Simulation summary

[r2SCAN] ThGe2 in Cmcm, (001) surface, 4.0 Å film (remark: doubtful): electronic density of states near the Fermi level (within about 0.2 eV) = 0.510 states/eV per atom
[PBE] Sn4As3 in R-3m, (10-11) surface, 10.6 Å film: electronic density of states near the Fermi level (within about 0.2 eV) = 0.353 states/eV per atom
[LDA (VWN)] tantalum (Ta), (001) slab, thickness ≈ 13 Å, In substituted for the outermost Ta: electronic density of states near the Fermi level (within about 0.2 eV) = 0.754 states/eV per atom
[WC] body-centered tetragonal indium, (001) face, slab thickness = 11.2 Å (remark: doubtful): electronic density of states near the Fermi level (within about 0.2 eV) = 0.509 states/eV per atom
[r2SCAN+SOC] MoNbAs2 in P-3m1, (10-10) face, slab thickness = 14.4 Å: electronic density of states near the Fermi level (within about 0.2 eV) = 0.486 states/eV per atom
[r2SCAN] lead (Pb), (0001) slab, thickness ≈ 15 Å, Sb substituted for the outermost Pb: electronic density of states near the Fermi level (within about 0.2 eV) = 0.604 states/eV per atom
[RPBE] ordered FeTe0.5Se0.5 in R-3m, (11-20) face, slab thickness = 7.3 Å (remark: doubtful): electronic density of states near the Fermi level (within about 0.2 eV) = 1.910 states/eV per atom
[PBE] YTaC2 in R-3m, (11-20) surface, 9.7 Å film: electronic density of states near the Fermi level (within about 0.2 eV) = 0.253 states/eV per atom
[PBE] heazlewoodite (nickel subsulfide), (0001) face, slab thickness = 4.7 Å: electronic density of states near the Fermi level (within about 0.2 eV) = 1.272 states/eV per atom
[PBE] nickel (Ni), (110) slab, approximately 9 Å thick: electronic density of states near the Fermi level (within about 0.2 eV) = 1.901 states/eV per atom, degree of spin polarisation around EF = -81.13 %, highest spin moment of any atom = 0.753 Bohr magnetons
[PBE] TiVCo2Si2 in P2_1/m, (010) face, slab thickness = 5.4 Å: electronic density of states near the Fermi level (within about 0.2 eV) = 1.188 states/eV per atom
[WC] face-centered cubic cobalt: electronic density of states near the Fermi level (within about 0.2 eV) = 1.192 states/eV per atom, Fermi-surface average of vF = 3.677 10⁵ m/s, degree of spin polarisation around EF = -73.31 %, highest spin moment of any atom = 1.681 Bohr magnetons [measured: Co (cubic close-packed (fcc), nanocrystalline, Fm-3m): ordered moment 1.8 μB (film, 21.6 nm, for Co, 300 K, SQUID magnetometry)]
[LDA] Ba2N in R-3m, (11-20) surface, 3.9 Å film: electronic density of states near the Fermi level (within about 0.2 eV) = 0.244 states/eV per atom
[r2SCAN+rVV10] 1T-titanium diselenide in P-3m1, atomically thin sheet, 3-layer: electronic density of states near the Fermi level (within about 0.2 eV) = 0.230 states/eV per atom
[r2SCAN] molybdenum diphosphide (MoP2) in C2/m, (100) face, slab thickness = 14.7 Å: electronic density of states near the Fermi level (within about 0.2 eV) = 0.286 states/eV per atom
[PBE] TaTiAl8 in P2/m, (110) surface, 7.6 Å film: electronic density of states near the Fermi level (within about 0.2 eV) = 0.564 states/eV per atom
[PBE] silicon carbide (SiC) in Cm, (010) face, slab thickness = 5.6 Å: electronic density of states near the Fermi level (within about 0.2 eV) = 0.272 states/eV per atom
[PBEsol] YRu2Si2 in I4/mmm, (100) face, slab thickness = 4.1 Å: electronic density of states near the Fermi level (within about 0.2 eV) = 0.994 states/eV per atom
[optB88-vdW] Ta2NbN3 in P-62m, (10-10) face, slab thickness = 18.0 Å: electronic density of states near the Fermi level (within about 0.2 eV) = 0.317 states/eV per atom
[WC] β-nickel monoaluminide, (110) face, slab thickness = 10.1 Å: electronic density of states near the Fermi level (within about 0.2 eV) = 0.486 states/eV per atom
[PBE] lanthanum monoselenide (LaSe), (001) slab, approximately 9 Å thick: electronic density of states near the Fermi level (within about 0.2 eV) = 0.488 states/eV per atom
[revPBE] NiCuAl2 in P4/mmm, (110) face, slab thickness = 8.3 Å: electronic density of states near the Fermi level (within about 0.2 eV) = 0.378 states/eV per atom
[PBEsol] PdNi in R-3m, (10-10) surface, 3.8 Å film: electronic density of states near the Fermi level (within about 0.2 eV) = 1.744 states/eV per atom, degree of spin polarisation around EF = -70.56 %, highest spin moment of any atom = 0.945 Bohr magnetons
[PBEsol] fcc gold, (001) face, slab thickness = 8.2 Å: electronic density of states near the Fermi level (within about 0.2 eV) = 0.283 states/eV per atom
[PBEsol] CoIr2 in P-3m1: electronic density of states near the Fermi level (within about 0.2 eV) = 1.087 states/eV per atom, Fermi-surface average of vF = 4.595 10⁵ m/s, degree of spin polarisation around EF = -15.88 %, highest spin moment of any atom = 1.400 Bohr magnetons
[LDA] α-Ti in P63/mmc, (11-20) surface, 5.9 Å film (remark: doubtful): electronic density of states near the Fermi level (within about 0.2 eV) = 1.295 states/eV per atom
[PBEsol] TiW2 in P-3m1: electronic density of states near the Fermi level (within about 0.2 eV) = 1.059 states/eV per atom, Fermi-surface average of vF = 3.826 10⁵ m/s
[PBEsol] ordered Ti0.5Zr0.5, (100) slab, thickness ≈ 8 Å, indexed as {11-20} in the underlying hexagonal cell, Ga substituted for the outermost Ti: electronic density of states near the Fermi level (within about 0.2 eV) = 1.476 states/eV per atom, degree of spin polarisation around EF = -2.21 %, highest spin moment of any atom = 0.186 Bohr magnetons
[PBE] Co3Ru in P6_3/mmc: electronic density of states near the Fermi level (within about 0.2 eV) = 1.316 states/eV per atom, degree of spin polarisation around EF = 25.49 %, highest spin moment of any atom = 0.948 Bohr magnetons
[PBE] WAl5 in P6_322, (10-10) face, slab thickness = 12.8 Å: electronic density of states near the Fermi level (within about 0.2 eV) = 0.350 states/eV per atom
[LDA] iron(II) sulfide (FeS) in P4/nmm, atomically thin sheet, 2-layer (remark: doubtful): electronic density of states near the Fermi level (within about 0.2 eV) = 0.541 states/eV per atom
[PBEsol] Mo in Im-3m, (001) surface, 9.4 Å film: electronic density of states near the Fermi level (within about 0.2 eV) = 0.960 states/eV per atom